r2SCAN meta-GGA gives Ge3WN4 [C2/c] a heat of formation of -0.2 eV atom⁻¹. r2SCAN+U predicts that NbV2O6 [Cmcm, No. 63] has a heat of formation of -2.5 eV atom⁻¹. r2SCAN meta-GGA gives La3Mg3PtSi2 [P-62m, No. 189] a heat of formation of -0.8 eV atom⁻¹. r2SCAN meta-GGA predicts that Au3VO4 [P-3m1] has a heat of formation of -0.9 eV atom⁻¹. r2SCAN+rVV10 predicts that CaFe2S4 [P-3m1] has a heat of formation of -0.9 eV atom⁻¹. r2SCAN meta-GGA predicts that BaCO3 [Cmcm] has a heat of formation of -2.4 eV atom⁻¹. In the lab, BaCO3 (witherite, Pnma) shows a formation enthalpy of -1213 kJ/mol. r2SCAN meta-GGA predicts that NbWCo2 [Cmmm, No. 65] has a heat of formation of 0.0 eV atom⁻¹. r2SCAN+rVV10 predicts that CuSc2TeO6 [P42/mnm, No. 136] has a heat of formation of -2.2 eV atom⁻¹. r2SCAN+rVV10 gives CuTaWO7 [P1, No. 1] a heat of formation of -2.0 eV atom⁻¹. r2SCAN+rVV10 predicts that Ti2MnNiGeSi [Pmn21, No. 31] has a heat of formation of -0.7 eV atom⁻¹. r2SCAN meta-GGA gives MnAl8B18 [R-3m, No. 166] a heat of formation of -0.1 eV atom⁻¹. r2SCAN meta-GGA predicts that ScIr2 [P63/mmc, No. 194] has a heat of formation of -0.8 eV atom⁻¹. Measurements on ScIr2 (Fd-3m) find a formation enthalpy of -199 kJ/mol (by direct synthesis calorimetry). r2SCAN meta-GGA gives La2SiO4 [Pm, No. 6] a heat of formation of -3.3 eV atom⁻¹. r2SCAN+rVV10 gives BiPtGaSe4 [C2/m, No. 12] (ISPIN = 1) a heat of formation of -0.5 eV atom⁻¹. revTPSS predicts that SrMn2Co2Al2Ge2 [P4mm, No. 99] has a heat of formation of -0.4 eV atom⁻¹. r2SCAN+rVV10 gives Ni3TiTe5 [P63mc, No. 186] a heat of formation of -0.3 eV atom⁻¹.